DFT (PBE) predicts that LaLuAl2O6 (lanthanum lutetium aluminum oxide) [I-42m, No. 121] (6 GPa) has a change in volume of -2.908 %.
DFT (PBE) predicts that ScGaN2 (scandium gallium nitride) [P4/mmm, No. 123] (in the ScAlN2 lattice) has a mean distance to the nearest neighbour of 2.166 Å and a mean distance from the Ga site to its 6 nearest neighbours of 2.169 Å.
DFT (PBE) gives Ge3SiO8 [Cmmm, No. 65] ((100) in-plane biaxial strain of +1.5%, no out-of-plane cell relaxation) a mean distance to the nearest neighbour of 1.863 Å, a shortest distance from O to its first shell of neighbours of 1.821 Å and a longest distance from O to its first shell of neighbours of 1.988 Å.
DFT (PBE) gives perovskite KCoF3 [Pm-3m] a volume of 13.7 Å³/atom. Experiment gives it a volume of 13.49 Å³/atom (diffraction).
MACE-MPA-0 (machine-learned potential) predicts that Pd3NiSi8 (palladium nickel silicide) [Pmmm, No. 47] (remark: without LO-TO splitting) has a top optical phonon of 311 cm-1.
HSE06@PBE predicts that SiGe [Cm, No. 8] (shear strain of +3% between the [010] and [001] directions) has a theoretical smallest direct gap of 1.442 eV.
DFT (PBE) predicts that CsCl-type IrAl (4 GPa) has a mean Fermi velocity of 3.878 10⁵ m/s.
DFT (PBE) predicts that magnesium metatitanate [R3m, No. 160] (remark: doubtful: the cell is unstable against strain in DFT) has an elastic constant C11 of 183.5 GPa, an elastic constant C12 of 115.0 GPa, an elastic constant C13 of 38.08 GPa, an elastic constant C33 of 173.7 GPa and an elastic constant C44 of -262.3 GPa.
DFT (PBEsol) gives ScTiBiAlO6 [R3, No. 146] ((0001) in-plane biaxial strain of -1.6%) a volume of 11.4 Å³/atom.
PBE0 predicts that scandium tantalate [Pc, No. 7] has a theoretical band gap of 5.26 eV.
DFT (PBE) predicts that CSi9 [Cm, No. 8] (uniaxially strained by -3.6% along [001]) has a volume of 17.6 Å³/atom.
PET-OMat-S (machine-learned potential) predicts that Cd2SSe [P-4m2, No. 115] has a lowest optical phonon at the zone centre (negative if imaginary) of 47.95 cm⁻¹.